First-principles data

Within vdW-DF-cx, InAlSe$_3$ [Cm, No. 8] (remark: doubtful: it includes the strain energy of another functional's geometry) is found to have an E$_{form}$ of -0.68 eV atom⁻¹. CoNiAl [F$\bar{4}$3m, No. 216] was studied in LAK (remark: doubtful: it includes the strain energy of another functional's geometry), where its E$_{form}$ equals 0.14 eV atom⁻¹. Within GGA-PBE, Hf$_4$TiN$_5$ [I4/mmm, No. 139] is found to have an E$_{form}$ of -1.85 eV atom⁻¹. Within GGA-PBEsol, Cs2Te3 [Cmc21] is found to have an E$_{form}$ of -0.75 eV atom⁻¹. Within LDA, Y$_2$ScBiO$_6$ [R3, No. 146] (remark: doubtful: it includes the strain energy of another functional's geometry) is found to have an E$_{form}$ of -3.26 eV atom⁻¹. A 2D form of BeSiCSe was studied in r²SCAN, where its E$_{form}$ equals 0.26 eV atom⁻¹. dyscrasite (Ag$_3$Sb) [Pmm2, No. 25] was studied in PET-MAD-S 1.6 (machine-learned potential), where its E$_{form}$ equals 0.12 eV atom⁻¹. In experiments on it, the formation enthalpy is 0.841 kJ/mol (298.15 K, solid-state galvanic cell). Within AM05, Pb$_3$S$_2$Se [P$\bar{3}$m1, No. 164] is found to have an E$_{form}$ of -0.59 eV atom⁻¹. NaLiI$_2$O$_6$ [Pc, No. 7] was studied in GGA-PBEsol, where its E$_{form}$ equals -1.02 eV atom⁻¹. Y$_2$Si$_3$O$_9$ [P6$_3$/mcm, No. 193] was studied in MACE-MPA-0 (machine-learned potential), where its E$_{form}$ equals -3.26 eV atom⁻¹. GaAl$_2$P$_2$N [P3m1, No. 156] was studied in GGA-PBEsol, where its E$_{form}$ equals -0.54 eV atom⁻¹. Within GGA-PBE, Y$_2$Sc$_4$GaN$_7$ [R3m, No. 160] is found to have an E$_{form}$ of -1.53 eV atom⁻¹. AlBC [P-6m2] was studied in GGA-PBE, where its E$_{form}$ equals 0.17 eV atom⁻¹. Within MS2, MgSn$_5$O$_6$ [P4mm, No. 99] (remark: doubtful: it includes the strain energy of another functional's geometry) is found to have an E$_{form}$ of -1.58 eV atom⁻¹. SnSi$_3$C [C2/m, No. 12] was studied in r²SCAN (remark: doubtful: it includes the strain energy of another functional's geometry), where its E$_{form}$ equals 0.47 eV atom⁻¹. Within MS2, SrAl$_2$TiO$_6$ [I$\bar{4}$2m, No. 121] (remark: doubtful: it includes the strain energy of another functional's geometry) is found to have an E$_{form}$ of -2.87 eV atom⁻¹.